Calculated properties

## cubic BAs [F-43m], at a pressure of 4 GPa
PBEsol0 results
calculated bandgap energy: 2.47 eV
measured: BAs (cubic (zinc blende), F-43m) at ambient pressure: band gap = 1.82 eV (single crystal, 300 K, UV-visible absorption)

## KAgAlF5 [Pmmm]
GGA-PBE results
remark: doubtful
hole effective mass m_h* harmonically averaged over directions: 5.046 m_e

## KNaH2O2 [Pm]
GGA-PBEsol results
remark: without LO-TO splitting
top zone-centre optical mode: 3693 1/cm

## Fe3GaO6 [R3], +1% biaxial strain in the (0001) plane
GGA-PBE results
net magnetization: 0.50 μB/atom

## ScVAs2Br2 [Pm], +1.5% uniaxial strain along [010]
GW (G0W0 from PBE) results
calculated smallest direct gap: 1.103 eV

## HfMo3N4 [Cmmm]
vdW-DF-C09 results
formation enthalpy: -0.95 eV per atom

## La2Zn17 [R-3m], uniaxial strain ε = +0.75% along [1-100]
PET-OMat-S (machine-learned potential) results
E_strain: 0.319 meV atom⁻¹
uniaxial stress σ (positive in tension): 0.792 GPa

## La4Zr3O12 [R-3], +1% equibiaxial strain in (0001)
SCAN results
electron band mass: 1.70 m_e

## BaSr2Ti3O9 [P4/mmm], +1.6% equibiaxial strain in (001)
rigid-ion Morse (force field) results
E_strain: 4.519 meV atom⁻¹
half-trace of the in-plane stress tensor (compression negative): 3.575 GPa

## Ag5Bi3Sb4 [Pmm2]
GGA-PBEsol results
mass per unit volume: 9.435 g cm⁻³
mean NN distance: 2.981 Å
lattice parameter along the a axis: 4.085 Å
b: 4.343 Å
c: 16.40 Å
first-shell ⟨d⟩ at the Bi site: 3.275 Å

## AgZnN [P63/mmc]
PBE+D3(BJ) results
average volume per atom: 13.5 Å^3/atom

## LaTiAl2O6 [Imm2]
MACE-MPA-0 (machine-learned potential) results
remark: without LO-TO splitting
top zone-centre optical mode: 758 1/cm